CsK4 (#12) was studied in DFT-LDA, where its calculated density equals 1.374 g/cm^3, its average nearest-neighbor distance ⟨dNN⟩ equals 4.345 Å, its unit cell dimension a equals 21.33 Å, its b-axis lattice constant equals 7.357 Å, its c equals 4.492 Å and its conventional unit cell angle β equals 97.28 degrees.
Within HSE03, HfO8Si2Zr (#71) is found to have a computed bandgap of 3.0 eV.
BCr2LaO6 (#155) ([1-100]–[0001] shear strain: +1.5%) was studied in DFT (PBE), where its maximum local spin moment equals 2.546 μ_B, its elastic strain energy equals 0.236 meV atom⁻¹ and its τ equals 0.477 GPa.
Within HSE06+D3(BJ), Li2O6TaV (#146) (cell parameters taken from Li2TaNbO6) is found to have a computed bandgap of 3.9 eV.
Within DFT (PBE), Cu2GeO2 (#15) (remark: doubtful) is found to have a reciprocal of the direction-averaged inverse hole effective mass of 1.452 m0.
Within DFT (PBEsol), VO2 (Imma) (spins ferromagnetic) is found to have a V/N of 16 A^3/atom. As measured, VO2 (P21/c) has a volume of 9.84 Å³/atom (diffraction).
MnZn (Pm-3m) (on the lattice of AgZn) was studied in DFT-LDA, where its density of states N(E) averaged over approximately EF ± 0.2 eV equals 0.881 states/eV per atom, its average electron speed at the Fermi level equals 3.197 10⁵ m/s, its electron spin polarization in an energy window around EF equals -46.97 % and its maximum local spin moment equals 3.398 μ_B. Measurements on unstrained Mn0.50Zn0.50 (alloy, β1, CsCl type, Pm-3m) find an ordered moment of 3.4 μB (for Mn, canted, total Mn moment, neutron diffraction).
Mn3NSn (#166) (+0.5% equibiaxial strain in (0001)) was studied in LAK, where its density of states N(E) averaged over approximately EF ± 0.4 eV equals 0.373 states/eV per atom and its maximum local spin moment equals 3.438 μ_B. Experimentally, unstrained Mn3NSn (Pm-3m) has an ordered moment of 2.5 μB (powder, for Mn, 250 K, neutron diffraction).
PtSe4Zr (#10) ([001]–[010] shear strain: +2.25%) was studied in r2SCAN0, where its computed minimum vertical band gap equals 1.749 eV.
CuH2 (#136) was studied in PBE+D3 (remark: doubtful: it relaxed to a cell whose proportions differ from the given one's by over 8%), where its V/N equals 7 A^3/atom.
Within PET-MAD-S 1.6 (machine-learned potential), CsTlI2 (P-3m1) is found to have a GH of 4.90 GPa, a VRH Young's modulus of 12.98 GPa, an elastic constant C11 of 14.98 GPa, an elastic constant C12 of 10.16 GPa, an elastic constant C13 of 10.14 GPa and an elastic constant C33 of 20.59 GPa.
Within DFT (PBE), BiGaGeS4 (#119) (under an applied pressure of 1.5 GPa) is found to have a density of states N(E) averaged over approximately EF ± 0.2 eV of 0.117 states/eV per atom.